DFT results

* tetragonal Nb$_{4}$Co$_{3}$Ir (I4/mmm): HSE06 theoretical E$_{gap}$ 0.00 eV
* Ca2CuIn (P4/mmm), on the lattice of Ca2AgIn: r2SCAN average DOS within approximately ±0.2 eV of the Fermi level 0.659 states/eV per atom, orientationally averaged unscreened plasma frequency 5.448 eV, intraband plasma energy for polarisation parallel to the basal plane 5.885 eV, free-carrier plasma energy in the c direction 4.447 eV, orientation-averaged ρλ product 12.63 10⁻¹⁶ Ω m², basal-plane ρλ 11.82 10⁻¹⁶ Ω m²
* tetragonal LaAu$_{2}$Si$_{2}$ (I4/mmm): WC E$_{f}$ -0.71 eV atom⁻¹
* tetragonal K$_{2}$ZnGeO$_{4}$ (I$\bar{4}$), same cell size and shape as K$_{2}$CdGeO$_{4}$: r2SCAN mean nearest-neighbour distance 2.082 Å, average Zn-site bond length (4 nearest neighbors) 1.997 Å
* tetragonal HfZr$_{2}$SiO$_{8}$ (I$\bar{4}$2m), P = 15 GPa: r2SCAN unit cell dimension a 4.874 Å, c-axis lattice parameter 10.19 Å, D$_{calc}$ 7.098 g/cm³, mean nearest-neighbour distance 1.860 Å, shortest Zr nearest-neighbour distance 2.001 Å, maximum first-shell bond length around zirconium 2.001 Å
* triclinic Y$_{2}$Cl$_{2}$I$_{3}$Br (P1): LDA theoretical E$_{gap}$ 2.66 eV
* orthorhombic V$_{3}$B$_{4}$ (Immm), +2% axial strain in the [100] direction: r2SCAN V/N 8.5 Å^3/atom; vs observed: unstrained V3B4 (Immm): volume 8.62 Å³/atom (295 K, diffraction)
* triclinic CsMgBeBr$_{5}$ (P1), same cell size and shape as CsMgBeCl$_{5}$: PET-MAD-S 1.6 (machine-learned potential) (remark: without LO-TO splitting) highest phonon wavenumber at q = 0 (without LO–TO splitting) 564 1/cm
* CdZn5S3Te3 (P3m1): sX-LDA theoretical E$_{gap}$ 0.27 eV
* rhombohedral HfSeH$_{2}$ (R3m), -1.5% (0001) biaxial strain: HSE06 lowest zone-centre optic mode frequency (negative when imaginary) 178.2 1/cm
* trigonal InAlMo$_{2}$O$_{8}$ (P$\bar{3}$m1), (0001) plane strained biaxially by +1%, remaining dimensions unchanged: HSE06 theoretical smallest valence-to-conduction band gap at the same k-point 4.205 eV
* cubic CaMnCr$_{4}$Se$_{8}$ (F$\bar{4}$3m), +1% axial strain in the [111] direction: HSE06 unit cell dimension a 10.90 Å, D$_{calc}$ 4.788 g/cm³, mean nearest-neighbour distance 2.566 Å, shortest Ca nearest-neighbour distance 2.708 Å, maximum first-shell bond length around calcium 2.711 Å, mean strain normal to the load axis -0.322 %
* Hf₃SSeTe₄ (P3m1, no. 156): rVV10 lowest zone-centre optic mode frequency (negative when imaginary) 16.59 1/cm
* zinc-blende ZnSe (F-43m): LDA theoretical E$_{gap}$ 1.28 eV; vs observed: band gap 2.82 eV (zincblende, direct)
* hexagonal Ir$_{3}$Ni$_{3}$Ge$_{2}$Si (P$\bar{6}$2m): MACE-MPA-0 (machine-learned potential) shear modulus (VRH average) 58.50 GPa, Young's modulus (Voigt–Reuss–Hill average) 161.7 GPa, elastic stiffness coefficient c$_{11}$ 291.0 GPa, elastic stiffness coefficient c$_{12}$ 167.0 GPa, elastic stiffness coefficient c$_{13}$ 213.2 GPa, elastic stiffness coefficient c$_{33}$ 291.2 GPa
* AgCu2I4 (I-4): OFR2 average DOS within approximately ±0.2 eV of the Fermi level 0.762 states/eV per atom
* cubic ScRhTe (F$\bar{4}$3m): r²SCAN0 V/N 20.3 Å^3/atom
* trigonal HgZn$_{5}$S$_{4}$Se$_{2}$ (P3m1): r2SCAN V/N 21.6 Å^3/atom
* triclinic PtSe$_{2}$I$_{6}$ (P$\bar{1}$), same cell size and shape as PtSe$_{2}$Br$_{6}$: rVV10 (remark: without LO-TO splitting) highest phonon wavenumber at q = 0 (without LO–TO splitting) 223 1/cm
* ZrSiC2 (P63mc): PBEsol (remark: without LO-TO splitting) highest phonon wavenumber at q = 0 (without LO–TO splitting) 820 1/cm
* monoclinic Pb$_{3}$CdSe$_{4}$ (C2/m), (010) plane strained biaxially by -2.25%, remaining dimensions unchanged: r2SCAN lowest zone-centre optic mode frequency (negative when imaginary) 48.76 1/cm
* tetragonal YLuNi$_{2}$Sb$_{2}$ (P$\bar{4}$m2), superlattice with a 1 + 1 repeat: MVS (remark: doubtful) average electron effective mass 0.72 m_e
* tetragonal TiRuCu (I4mm): HSE06 (remark: doubtful: it includes the strain energy of another functional's geometry) E$_{f}$ -0.33 eV atom⁻¹
* trigonal RbSrSbCl$_{6}$ (P312): r²SCAN+rVV10 average electron effective mass 1.05 m_e